Simulation summary

With r2SCAN, we obtain for Al₂O₆SrTi [P4/mmm, No. 123] a V/N of 9.8 Å³ per atom.

Calculations on ClHg₂P₃ [C2/c, No. 15] (uniaxial strain ∥ [100]: +1.6%) with PBE yield a theoretical energy gap of 1.04 eV.

Calculations on ordered PdTe₀.₅Se₀.₅S [P2₁, No. 4] (at 6 gigapascals) with rVV10 yield a V/N of 19.6 Å³ per atom.

With PBEsol, we obtain for ordered SnHf₀.₅Ti₀.₅O₃ [P4/mmm, No. 123] a formation energy per atom of -2.37 eV atom⁻¹.

With PET-OMat-S (machine-learned potential), we obtain for ordered Mg₀.₅Cd₀.₅Te₀.₂₅Se₀.₇₅ [R3m, No. 160] (remark: without LO-TO splitting) a highest Γ-point phonon frequency of 304 cm-1.

With PBE, we obtain for rock-salt CdTe a density of states N(E) averaged over approximately E_F ± 0.2 eV of 0.443 states/eV per atom and a mean carrier speed at the Fermi energy of 5.308 10⁵ m/s.

Calculations on NiPtRu₂ [P3m1, No. 156] with r2SCAN yield a theoretical energy gap of 0.00 eV.

With LDA, we obtain for L11 CuNi a mean carrier speed at the Fermi energy of 3.641 10⁵ m/s.

Experimentally, KNbO3 (P4mm) has a volume of 12.98 Å³/atom (diffraction). With PBE, we obtain for rhombohedral KNbO3 [R3m] a V/N of 13.4 Å³ per atom.

With PBEsol, we obtain for KO₆ScSn₂ [Amm2, No. 38] a conduction-band effective mass of 0.23 mₑ.

With PET-OMAD-S (machine-learned potential), we obtain for AlN₆Sc₅ [P-6m2, No. 187] a formation energy per atom of -1.82 eV atom⁻¹.

Calculations on Al [Fm-3m] (-1% biaxial strain in the (001) plane) with PBEsol (remark: doubtful) yield an E_strain of 2.464 meV/atom.

With r2SCAN, we obtain for GeNiPdSi [Pm, No. 6] (+3% (001) biaxial strain) a density of states N(E) averaged over approximately E_F ± 0.2 eV of 0.243 states/eV per atom.

With LDA, we obtain for ordered Ga₀.₃₇₅Al₀.₆₂₅As [P3m1, No. 156] (+2.4% biaxial strain in (11-20), no Poisson relaxation) a conduction-band effective mass of 0.06 mₑ.

With LDA, we obtain for ordered Ge₁.₅Si₁.₅N₄ [C2, No. 5] (uniaxial strain ∥ [001]: -1.2%) an E_strain of 0.936 meV/atom and a tension-positive uniaxial stress of -2.375 GPa.

Calculations on ordered MgS₀.₂Se₀.₄Te₀.₄ [Imm2, No. 44] with PBEsol yield a V/N of 28.0 Å³ per atom.

Calculations on ordered HgS₀.₂₅Se₀.₅Te₀.₂₅ [P3m1, No. 156] with MACE-MPA-0 (machine-learned potential) yield an elastic stiffness constant C44 of 11.64 GPa, a ν_H of 0.348, a polycrystalline longitudinal sound velocity of 2.781 km/s, an isotropic aggregate V_S of 1.341 km/s and an elastic-constant Debye temperature T_D of 142.0 K.

With r2SCAN, we obtain for AlAsGa₂Sb₂ [Imm2, No. 44] a theoretical energy gap of 0.55 eV.

With PBE+D3(BJ), we obtain for CsLuO₈S₂ [C2/m, No. 12] (+1% (100) biaxial strain) (remark: doubtful) an orientationally averaged effective hole mass (harmonic average) of 4.029 mₑ.

With rev-vdW-DF2, we obtain for AsINb [P-6m2, No. 187] a calculated density of 6.953 g/cc, a mean nearest-neighbor separation of 2.734 Å, a lattice parameter a of 3.506 Å, a length of lattice vector c of 13.22 Å and an average of the 4 shortest interatomic distances from the As site of 2.815 Å.

With PBE, we obtain for CdIn₂Mg₂O₈Si [Cm, No. 8] (-0.8% (001) biaxial strain) a theoretical energy gap of 1.43 eV.

Calculations on CHfSiTa [R3m, No. 160] with LDA yield a density of states N(E) averaged over approximately E_F ± 0.2 eV of 0.653 states/eV per atom and a mean carrier speed at the Fermi energy of 3.899 10⁵ m/s.

With HSEsol, we obtain for ordered Hf₀.₇₅Ti₀.₂₅O₂ [P4/mmm, No. 123] (cell parameters taken from Hf₃ZrO₈) a theoretical energy gap of 2.65 eV.

With PBE0@PBE, we obtain for a sheet of Bi2Te2Se a theoretical energy gap of 1.90 eV.